{"compound": "Ni2SSe", "space_group": "P-6m2", "method": "PET-MAD-S 1.6 (machine-learned potential)", "average volume per atom [Å3/atom]": 14.2}
{"compound": "Bi3Sb", "space_group": "Pm, monoclinic", "system": "+2.25% axial strain in the [001] direction", "method": "MACE-MPA-0 (machine-learned potential)", "average volume per atom [Å3/atom]": 36.4}
{"compound": "WMoN2", "space_group": "Pnnm", "method": "PET-OMAD-S (machine-learned potential)", "remark": "doubtful: the cells may differ in a second way, such as a distortion that only some of them made, so their differences needn't come from the stated change", "average volume per atom [Å3/atom]": 9.9}
{"compound": "GaLuO3", "space_group": "P3m1, trigonal", "method": "MACE-MPA-0+D3(BJ) (machine-learned potential)", "average volume per atom [Å3/atom]": 12.2}
{"compound": "Ba2O6SbSc", "space_group": "P4/mmm, tetragonal", "system": "P4/mmm-type order, 33% pairs of dissimilar atoms", "method": "r2SCAN", "average volume per atom [Å3/atom]": 14.0}
{"compound": "ordered Sn0.25Si0.75O2", "space_group": "C2, monoclinic", "method": "PBEsol", "average volume per atom [Å3/atom]": 15.6}
{"compound": "CoFe2Ir", "space_group": "Cmmm, orthorhombic", "method": "PBEsol", "average volume per atom [Å3/atom]": 12.0}
{"compound": "ordered GeS0.2Te0.8", "space_group": "I4/mmm, tetragonal", "system": "at 4 GPa", "method": "PBEsol", "average volume per atom [Å3/atom]": 23.1}
{"compound": "β-diplatinum silicide", "system": "-1.5% equibiaxial strain in (0001)", "method": "MACE-MPA-0 (machine-learned potential)", "average volume per atom [Å3/atom]": 14.8, "measured": "unstrained Pt2Si (I4/mmm): volume 15.49 Å³/atom (diffraction)"}
{"compound": "alpha-magnesium", "system": "at 1.5 GPa", "method": "MEAM (force field)", "average volume per atom [Å3/atom]": 22.3, "measured": "Mg (P63/mmc) at ambient pressure: volume 23.79 Å³/atom (diffraction)"}
{"compound": "F2LuSe2Y", "space_group": "R-3m, rhombohedral", "system": "+0.8% equibiaxial strain in (0001)", "method": "MACE-MPA-0 (machine-learned potential)", "average volume per atom [Å3/atom]": 21.6}
{"compound": "NbReS4", "space_group": "P-6m2", "system": "at 0.5 GPa", "method": "rev-vdW-DF2", "average volume per atom [Å3/atom]": 18.1}
{"compound": "CoGe2Ni3Si2", "space_group": "Pmm2, orthorhombic", "method": "PBEsol", "average volume per atom [Å3/atom]": 11.9}
{"compound": "OSeZr", "space_group": "P-4m2, tetragonal", "method": "PET-MAD-S 1.6 (machine-learned potential)", "average volume per atom [Å3/atom]": 22.3}
{"compound": "C4Si3W", "space_group": "P3m1, trigonal", "system": "+0.75% equibiaxial strain in (0001)", "method": "r2SCAN", "average volume per atom [Å3/atom]": 11.1}
{"compound": "HgSSeZn", "space_group": "Pmm2, orthorhombic", "method": "PBEsol", "average volume per atom [Å3/atom]": 23.7}
{"compound": "MgO8Sb2Si", "space_group": "Amm2, orthorhombic", "method": "MACE-MPA-0+D3(BJ) (machine-learned potential)", "average volume per atom [Å3/atom]": 12.5}
{"compound": "D019 Ti3Sn", "space_group": "P63/mmc", "method": "PET-OMat-S (machine-learned potential)", "average volume per atom [Å3/atom]": 18.0}
{"compound": "MoSeTe3W", "space_group": "Pm, monoclinic", "system": "-1% equibiaxial strain in (001)", "method": "PBE+D3(BJ)", "average volume per atom [Å3/atom]": 23.3}
{"compound": "Hg4SSeTe2", "space_group": "Cm, monoclinic", "method": "PBEsol", "average volume per atom [Å3/atom]": 30.8}
{"compound": "NbS2Se2W", "space_group": "P-6m2, hexagonal", "system": "+3% axial strain in the [11-20] direction", "method": "GFN1-xTB (tight binding)", "average volume per atom [Å3/atom]": 17.6}
{"compound": "GeTiW", "space_group": "P-62m, hexagonal", "system": "at 12 GPa", "method": "PBE", "average volume per atom [Å3/atom]": 15.0}
{"compound": "AlAs2Ga3P2", "space_group": "Cm, monoclinic", "system": "-1.5% axial strain in the [001] direction", "method": "GFN1-xTB (tight binding)", "average volume per atom [Å3/atom]": 22.5}
{"compound": "Na4O3Sn", "space_group": "Cc, monoclinic", "system": "-0.8% equibiaxial strain in (100)", "method": "r2SCAN", "average volume per atom [Å3/atom]": 16.3}
{"compound": "Cd4SSeTe2", "space_group": "Pm, monoclinic", "system": "at 2 GPa", "method": "PET-MAD-S 1.6 (machine-learned potential)", "average volume per atom [Å3/atom]": 29.8}
{"compound": "paraelectric lithium niobate", "method": "PBE", "average volume per atom [Å3/atom]": 11.1, "measured": "volume 10.29 Å³/atom (diffraction)"}
{"compound": "In2O6SnZn", "space_group": "P-6m2, hexagonal", "system": "at 3 GPa", "method": "PBE", "average volume per atom [Å3/atom]": 12.9}
{"compound": "Hf2Rh", "space_group": "I4/mcm, tetragonal", "system": "+2% equibiaxial strain in (100)", "method": "PET-OMAD-S (machine-learned potential)", "average volume per atom [Å3/atom]": 19.1}
{"compound": "GeSi5N8", "space_group": "Pm", "system": "-0.75% uniaxial strain along [001]", "method": "PET-MAD-S 1.6 (machine-learned potential)", "average volume per atom [Å3/atom]": 10.7}
{"compound": "As3In7P4", "space_group": "Cm, monoclinic", "system": "-1.2% equibiaxial strain in (001)", "method": "GFN1-xTB (tight binding)", "average volume per atom [Å3/atom]": 26.8}
{"compound": "CsAg2SbTe4", "space_group": "I-42m", "method": "PBEsol", "average volume per atom [Å3/atom]": 36.0}
{"compound": "CdHfRb2Se4", "space_group": "P-6m2, hexagonal", "method": "PBE", "average volume per atom [Å3/atom]": 36.0}